Computed values

Crystal	Space group	Case	Method	Remark	Result	experiment
CoSnO2	P63/mmc	-	HSE	-	V/N 12.1 Å^3/atom	-
Heusler NbRu₂Al	-	+0.8% [001] uniaxial strain	r²SCAN	-	lowest zone-centre optic mode frequency (negative when imaginary) 201.8 cm-1	-
YBiO₄	C2/c, monoclinic	-	r²SCAN	doubtful: two programs disagree under PBEsol	calculated VBM–CBM gap 1.23 eV	-
SrGa₂H₆	R3m, rhombohedral	-	GAM	doubtful: it includes the strain energy of another functional's geometry	heat of formation 0.11 eV/atom	-
open-framework Si (Si24)	-	-	GGA-PBEsol	-	V/N 21.6 Å^3/atom	Si (Fd-3m): volume 20.02 Å³/atom (diffraction)
CdO	F-43m	-	PET-MAD-S 1.6 (machine-learned potential)	-	isotropic average of the lattice thermal conductivity tensor at 300 K 14.29 W m-1 K-1; lattice thermal conductivity (κxx + κyy + κzz)/3 at 300 K with one isotope per element 14.78 W m-1 K-1	-
Cu₇Ga	Fm3̄m, cubic	-	GFN1-xTB (tight binding)	-	lowest zone-centre optic mode frequency (negative when imaginary) 43.88 cm-1	-
Ta₄InGeN₂	P6̄m2, hexagonal	-	r²SCAN	-	density of states N(E) averaged over approximately EF ± 0.2 eV 0.401 states/eV per atom	-
MgIn2Se4	I-42m	-	WC	-	V/N 27.7 Å^3/atom	-
Rb2PI5	I4mm	-	r2SCAN+D3(BJ)	doubtful: it includes the strain energy of another functional's geometry	heat of formation -1.11 eV/atom	-
ZrNbZn₆	P4/mmm, tetragonal	-	PET-OMat-S (machine-learned potential)	without LO-TO splitting	highest optical phonon frequency at Γ 221 cm-1	-
MgAl₂Se₄	Cccm, orthorhombic	-	HSE	-	density 3.990 g/cm^3; avg. NN distance rNN 2.479 Å; lattice constant a 6.234 Å; lattice constant b 10.36 Å; cell length c 10.16 Å; mean distance between the magnesium site and the 8 closest atoms 3.057 Å	-